First-principles data

Formula	Symmetry	Method	Result	experimental value
YNi6Zn6	Immm	r²SCAN	resistivity × MFP, worst axis 23.8 ×10⁻¹⁶ Ω m²	-
Ni4Si	I4/m	r²SCAN	reflectivity (450 nm) 56 %; reflectivity (550 nm) 60 %; reflectivity (633 nm) 65 %; reflectivity (650 nm) 66 %	-
Cl8PbSn2Sr	P-1	r2SCAN+rVV10	hull distance 66 meV/atom; cohesive energy E_c 3.52 eV per atom; ρ 3.71 g cm⁻³; SOC-corrected formation energy -1.615 eV per atom	-
Ir2Ti3W	Cmmm	r²SCAN	real dielectric function ε_1(633 nm) 3.8; ε_2 at 633 nm 42	-
Dy2CuB8O16	P21/c	r2SCAN+U	Cu site magnetic moment without 4f moments 0.74 μ_B	-
B4CrZr	Pbam	r²SCAN	elastic stiffness C44 219 GPa; elastic stiffness C55 218 GPa; elastic stiffness C66 257 GPa	-
germanium(II) sulfide	Fddd	r2SCAN shifted to the HSE06 gap	long-wavelength index of refraction 3.70; electronic part of the relative permittivity (ε_el) 13.7; real part of the complex refractive index at 589 nm 4.67; long-wavelength birefringence 0.902; 589 nm birefringence 2.234; optical absorption edge at 1 μm⁻¹ (direct transitions only) 1.44 eV	GeS (Pnma): refractive index = 3.48 (at 589 nm), electronic permittivity = 14.8 (along c)
CoLa8Ni2Ru	P2/m	r²SCAN	unscreened intraband plasma energy 2.43 eV; lowest unscreened intraband plasma energy over electric-field directions 2.08 eV; energy of the lowest plasmon mode 9.83 eV; total solar absorptance of an opaque surface 43 %; T_lum (film thickness 10 nm) 24 %; spectral width of the hyperbolic regime 0.00 eV	-
C10H13CuN3O7	P-1	r2SCAN+rVV10 shifted to the HSE06 gap	real part of the refractive index at 589 nm with the electric field 22° off the a axis 1.49; n at 589 nm along the indicatrix axis 5° from the crystallographic c axis 1.86; refractive index for 589 nm light polarised at an angle of 37° to the b-axis 1.93	-
Sb4TeY5	I4/m	r2SCAN+rVV10	imaginary part of the interband dielectric function at 0.5 eV 1.0; imaginary part of the interband dielectric function at 0.75 eV 0.51; imaginary part of the interband dielectric function at 1 eV 0.97; imaginary part of the interband dielectric function at 1.25 eV 4.6; imaginary part of the interband dielectric function at 1.5 eV 6.8; imaginary part of the interband dielectric function at 2 eV 10	-
VF5	P21	r2SCAN+rVV10	V 3d orbital occupancy per atom 2.6; centroid of the occupied V 3d PDOS (E_VBM = 0) -3.36 eV; F 2p orbital occupancy per atom 5.4; centroid of the occupied F 2p PDOS (E_VBM = 0) -1.78 eV	-
In5Ni2Y4	P2/m	r²SCAN	resistivity × MFP, worst axis 27.9 ×10⁻¹⁶ Ω m²	-
Cu6Zn5	Immm	r²SCAN	enthalpy of formation -0.02 eV per atom	-
SiO2	C2221	r²SCAN	calculated volume deformation potential of the minimum direct band gap -1.92 eV; bulk modulus (K) 18.5 GPa	SiO2 (amorphous, fused quartz): bulk modulus = 36.4 GPa (ultrasonic)
Hf4GaSiC2	P-6m2	r²SCAN	volume-specific absorption cross-section σ_abs/V of a small sphere in H₂O (400–700 nm) 16 μm²/μm³; volume-specific absorption cross-section σ_abs/V of a small sphere in H₂O (700–1350 nm) 5.1 μm²/μm³	-
CoEuH6Na	F-43m	r²SCAN	total solar absorptance of an opaque surface 87 %; T_lum (film thickness 10 nm) 93 %; average interband ε₂ between 800 and 2500 nm 3.1	-
Y2Rh3Si	R-3m	r²SCAN	shear elastic modulus 58.7 GPa; elastic modulus 156 GPa; Poisson's ratio (μ) 0.33; ρ 8.28 g cm⁻³; bulk modulus (K) 153 GPa; universal elastic anisotropy index 1.3	-
AuCs2H	Cmcm	r2SCAN+rVV10	calculated smallest same-k valence-to-conduction gap with SOC 0.53 eV	-
Ti6AuC4	Cmcm	r²SCAN	average interband ε₂ between 800 and 2500 nm 34	-
NiNb4C2S4	P2/m	r²SCAN	slope of ln(magnetic moment) vs. ln(volume) 0.89; bulk modulus (K) 134 GPa	-
Ba2Sr6Ir	Fm-3m	r²SCAN	slope of ln(magnetic moment) vs. ln(volume) -1.01; bulk modulus (K) 11.5 GPa	-
BaPbS4Si	P2_1/m	HSE06	calculated direct gap E_g^dir 3.47 eV; calculated electronic band gap E_g with SOC included 2.98 eV; calculated smallest same-k valence-to-conduction gap with SOC 3.01 eV	-
Ge3LaSr	Cmcm	r²SCAN	imaginary part of the interband dielectric function at 0.5 eV 43; imaginary part of the interband dielectric function at 0.75 eV 35; imaginary part of the interband dielectric function at 1 eV 35; imaginary part of the interband dielectric function at 1.25 eV 31; imaginary part of the interband dielectric function at 1.5 eV 22; imaginary part of the interband dielectric function at 2 eV 11	-
Fe3IrSi4Y4	P-4m2	r²SCAN	Ir local moment 0.04 μ_B	-